- Pb2HfSnO6 in P4/mmm: SevenNet-0 (machine-learned potential) V/N 14.2 Å³ per atom
- wurtzite ZnSe in P63mc: PBEsol+D3 V/N 22.4 Å³ per atom; vs experimental value: volume 22.39 Å³/atom (diffraction)
- TiSi2O6 in C222: PET-MAD-S 1.6 (machine-learned potential) V/N 15.6 Å³ per atom
- tetragonal CuMnSb in I-4m2, +2% biaxial strain in the (001) plane: MACE-MPA-0 (machine-learned potential) V/N 19.4 Å³ per atom
- monoclinic PdPtGeSi in Pm, at 5 GPa: GGA-PBEsol V/N 14.9 Å³ per atom
- MgTi4O8 in R-3m, -1.6% biaxial strain in the (0001) plane: r²SCAN V/N 11.0 Å³ per atom
- monoclinic AgCuSnSe3 in Cm, -1.5% uniaxial strain along [100]: GGA-PBEsol V/N 24.7 Å³ per atom
- trigonal ordered WSe1.25Te0.75 in P3m1: PET-MAD-S 1.6+D3(BJ) (machine-learned potential) V/N 22.4 Å³ per atom
- tetragonal LaAgTa2O7 in I-4m2: SevenNet-l3i5 (machine-learned potential) V/N 15.1 Å³ per atom
- orthorhombic BaPbTi2O6 in Pmm2, +1.5% biaxial strain in the (100) plane: GGA-PBE V/N 14.2 Å³ per atom
- rhombohedral IrCo2Ni in R-3m: GGA-PBE (remark: not the ground state) V/N 12.2 Å³ per atom
- tetragonal PbSrHf2O6 in P4/mmm: SevenNet-l3i5+D3(BJ) (machine-learned potential) V/N 14.1 Å³ per atom